First-principles data

GGA-PBEsol predicts that monoclinic Sc2GeSe4 in C2/m has a computed E_g of 0.33 eV.
GGA-PBEsol gives trigonal CuMoF6 in P3 (remark: doubtful) a computed E_g of 0.00 eV.
HSE predicts that NaBaAgHfS4 in P-42c has a computed E_g of 2.68 eV.
ωB97X predicts that orthorhombic Zn5CdGeO8 in Immm has a computed E_g of 7.20 eV.
WC predicts that monoclinic GaSb in P2/m (lattice fixed to that of GaBi) has a computed E_g of 0.00 eV. Experiment gives unstrained GaSb (F-43m) a band gap of 0.8 eV (80 K, optical absorption edge).
LDA gives TiIr2Ga in I4/mmm (-3% uniaxial strain along [001]) a computed E_g of 0.00 eV.
GGA-PBEsol predicts that PtCoNi14 in Amm2 has a computed E_g of 0.00 eV.
mBEEF predicts that CaCrF6 in R-3m has a computed E_g of 0.00 eV.
HSE predicts that rhombohedral CaBi3Fe3TiO12 in R3 (lattice fixed to that of SrBi3Fe3TiO12) has a computed E_g of 3.10 eV.
GGA-PBEsol gives orthorhombic W2Co3PtNi2 in Pmm2 (lattice fixed to that of Fe2Co3PtNi2) a computed E_g of 0.00 eV.
GGA-PBEsol gives rhombohedral Mg3Ni2In2 in R-3m a computed E_g of 0.00 eV.
M06 predicts that triclinic Nb2O5 in P-1 has a computed E_g of 5.21 eV. In experiments on Nb2O5 (phase not stated), the band gap is 3.48 eV.
B1WC predicts that Ga2SeSTe in Cc (+1.5% shear strain between [010] and [001]) has a computed E_g of 2.77 eV.
HISS gives tetragonal Sc4Sb2PSe in P4/mmm a computed E_g of 0.00 eV.
PBEsol+DMFT gives tetragonal CrMnCo4Al2 in P4/mmm a computed E_g of 0.00 eV.
GW (G0W0@r2SCAN) gives tetragonal AlTiTaO6 in P4_2nm a computed E_g of 3.69 eV.
r2SCAN0 predicts that cubic double perovskite Sr2AlTaO6 (+1% (110) biaxial strain) has a computed E_g of 6.14 eV.
r2SCAN+D3(BJ) gives C14H14B2N2O12Pt in P-1 a computed E_g of 1.91 eV.
GGA-PBEsol predicts that tetragonal BaAg2AlSe4 in I-42m has a computed E_g of 0.00 eV.
mBEEF predicts that tetragonal Ti2Co8Zn3InGa2 in I4/mmm has a computed E_g of 0.00 eV.
optB88-vdW gives HgZn6S7 in R3m a computed E_g of 1.03 eV.
HSE gives tetragonal K2GeClBr5 in I4mm a computed E_g of 2.02 eV.
HSE predicts that HgAl4P4Te in R3m has a computed E_g of 0.49 eV.
DD-PBE0 gives triclinic C2H6N10S2 in P-1 (external pressure of 1.5 GPa) a computed E_g of 4.16 eV.